Calculated properties

[PBEsol] C2Pd5Pt (C2, No. 5): cell volume per atom = 12.9 Å³ per atom
[r2SCAN] Ca2Sc2O5 (Pbam), at 6 GPa: cell volume per atom = 12.5 Å³ per atom
[rigid-ion Morse (force field)] K2NiF4-type Ca2GeO4 (I4/mmm), +1.5% biaxial strain in the (100) plane: cell volume per atom = 11.9 Å³ per atom [expt.: unstrained Ca2GeO4 (Pnma): volume = 14.46 Å³/atom (295 K, diffraction)]
[EAM (force field)] AuCuPd6 (P4/mmm, No. 123): cell volume per atom = 14.7 Å³ per atom
[PET-OMat-S (machine-learned potential)] Fe3Al2 (Fdd2), -0.8% biaxial strain in the (010) plane: cell volume per atom = 12.3 Å³ per atom
[PBEsol] Y2Co6Al3B (P-6m2): cell volume per atom = 13.4 Å³ per atom
[r2SCAN] Ag2CdSiTe4 (I-42m, No. 121): cell volume per atom = 31.5 Å³ per atom
[r2SCAN] Ag6GeO8S (I41/amd, No. 141): cell volume per atom = 13.9 Å³ per atom [expt.: volume = 14.42 Å³/atom (diffraction)]
[PBEsol] GeLaMn (P4/nmm, No. 129), uniaxial strain ∥ [001]: -1%: cell volume per atom = 20.4 Å³ per atom
[PET-OMat-S (machine-learned potential)] InPS3 (Immm, No. 71): cell volume per atom = 26.8 Å³ per atom
[HSE06] Cd2Ga3MgSc6 (C2/m, No. 12): cell volume per atom = 20.4 Å³ per atom
[PBEsol] MgMnRu2 (R-3m, No. 166), (0001)-plane biaxial strain: +1.5%: cell volume per atom = 13.6 Å³ per atom
[HSE06] ilmenite-type cadmium metastannate, uniaxial strain ∥ [1-100]: +2.4%: cell volume per atom = 13.1 Å³ per atom
[PET-OMat-S+D3(BJ) (machine-learned potential)] tin(II) oxide (SnO) (Cmce, No. 64), pressure: 6 GPa (remark: doubtful: it relaxed to a cell whose proportions differ from the given one's by over 8%): cell volume per atom = 14.9 Å³ per atom [expt.: SnO (P4/nmm) at ambient pressure: volume = 18.13 Å³/atom (296 K, diffraction)]
[PBEsol] Ti3Co5Al2 (P4/mmm), +2.4% biaxial strain in the (001) plane: cell volume per atom = 12.3 Å³ per atom
[PBEsol] Be8HfTa3 (Fmmm, No. 69): cell volume per atom = 11.6 Å³ per atom
[PBEsol] Cr3Pd7 (C2/m, No. 12), non-spin-polarized: cell volume per atom = 13.6 Å³ per atom
[r2SCAN] O6OsRhSr2 (R-3, No. 148): cell volume per atom = 12.4 Å³ per atom
[LDA] Au7Zr (Fm-3m, No. 225): cell volume per atom = 17.3 Å³ per atom
[PET-OMat-S+D3(BJ) (machine-learned potential)] C14H8S6 (P21/c), at 1 GPa: cell volume per atom = 12.1 Å³ per atom [expt.: C14H8S6 (P21/c) at ambient pressure: volume = 13.42 Å³/atom (298 K, diffraction)]
[PET-OMat-S (machine-learned potential)] WMnAs (P4/nmm) (remark: not the ground state): cell volume per atom = 15.8 Å³ per atom
[HSE06+D3] C2H6Cd (P21/c): cell volume per atom = 10.8 Å³ per atom [expt.: volume = 11.16 Å³/atom (150 K, diffraction)]
[PBEsol] Fe3GeO4 (I-42m, No. 121) (remark: not the ground state): cell volume per atom = 12.5 Å³ per atom
[PET-MAD-S 1.6 (machine-learned potential)] C4Ge5Si (Cm, No. 8): cell volume per atom = 14.0 Å³ per atom
[r2SCAN] Al3Ni2 (I4/mmm, No. 139), uniaxial strain ∥ [100]: +1.2%: cell volume per atom = 12.5 Å³ per atom
[r2SCAN] CdHg7S6Se2 (P3m1, No. 156): cell volume per atom = 26.9 Å³ per atom
[r2SCAN] InN4Sc3 (R3m, No. 160), (0001)-plane biaxial strain: +3.6%: cell volume per atom = 15.5 Å³ per atom
[r2SCAN] Cd2Mg2S5Zn (P1, No. 1), P1 site ordering, fraction of unlike pairs = 60%: cell volume per atom = 23.0 Å³ per atom
[r2SCAN] GeNi9Pt2 (P4/mmm, No. 123): cell volume per atom = 11.6 Å³ per atom
[MACE-MPA-0+D3(BJ) (machine-learned potential)] C7H8N4Te (P21, No. 4), (010)-plane biaxial strain: -1%: cell volume per atom = 11.3 Å³ per atom
[PBEsol] Y2PbC (P63/mmc): cell volume per atom = 22.3 Å³ per atom
[HSE06+D3] HgI (I4/mmm): cell volume per atom = 37.2 Å³ per atom [expt.: volume = 35.39 Å³/atom (diffraction)]